With hybrid DFT (HSE06), we obtain for LaScF₆ in Fm3̄m, no. 225 a computed band-gap energy of 9.3 eV.
Calculations on LiYbAs in P6̄m2, no. 187 with DFT (r2SCAN) yield a ΔE_f of -1.1 eV/atom.
Calculations on PaIrIn in Pnma, no. 62 (nonmagnetic calculation) with DFT (r2SCAN) yield a K_0 of 131 GPa.
With DFT (r2SCAN), we obtain for RhIr₃GeSi₃ in Pm, no. 6 (nonmagnetic calculation) an atomic volume of 14 Å^3/atom.
With r2SCAN, contact part, we obtain for γ-Fe₂SiO₄ in Fd3̄m, no. 227 (element: Fe) a Fermi contact hyperfine field at Fe of 27.0 T.
With r2SCAN+rVV10, we obtain for CsRuNb₂S₃ in Pm, no. 6 a computed minimum vertical gap between the valence and conduction bands of 0.22 eV.
With r2SCAN+rVV10, we obtain for K₂ZnF₄ in I4/mmm, no. 139 a net magnetization of 0.0 μB/atom.
Calculations on TiP-type HfAs in P6₃/mmc, no. 194 with DFT (r2SCAN) yield a ΔE_f of -1.2 eV/atom.
With rev-vdW-DF2, we obtain for K₂Ta₃Cl₉ in C2/m, no. 12 a calculated density of 4.46 g/cm³ and an energy above the convex hull of competing phases of -34 meV per atom.
With r2SCAN+rVV10, we obtain for Np2Se3S in Pmma an atomic volume of 24 Å^3/atom.
With r2SCANh, we obtain for PbMg2MoO6 in Cmcm a ΔE_f of -2.3 eV/atom.
With r2SCAN+U, we obtain for LiVOF₃ in P2₁, no. 4 a ΔE_f of -3.0 eV/atom.
With DFT (r2SCAN), we obtain for Y2Co3Al in P4332 a computed band-gap energy of 0.0 eV.
With DFT (r2SCAN), we obtain for NaBeAs in P-6m2 a ΔE_f of -0.5 eV/atom.
With r2SCAN+U, we obtain for ZnV₂O₆ in C2/m, no. 12 (nonmagnetic calculation) an atomic volume of 25 Å^3/atom. Measurements on ZnV2O6 (C2) find a volume of 11.07 Å³/atom (diffraction).
Calculations on Ni₇O₈ in Fm3̄m, no. 225 with r2SCAN+U yield an energy by which FM order is favored over the best competing order of -107 meV per magnetic atom.